DFT results

PET-MAD-S 1.6 (machine-learned potential) run on zinc-blende GaN (F-43m) finished: mean atomic volume = 11.4 Å³ per atom [expt.: GaN (P63mc): volume = 11.52 Å³/atom (diffraction)]
N12 run on rhombohedral CdZn4Se3Te2 (No. 160) finished: E_f = -0.49 eV atom⁻¹